Calculated properties

* BiOF [R-3m], on the lattice of ErOF: r2SCAN0 calculated bandgap 4.88 eV [experiment: unstrained BiOF (P4/nmm): band gap 3.93 eV (powder, diffuse reflectance)]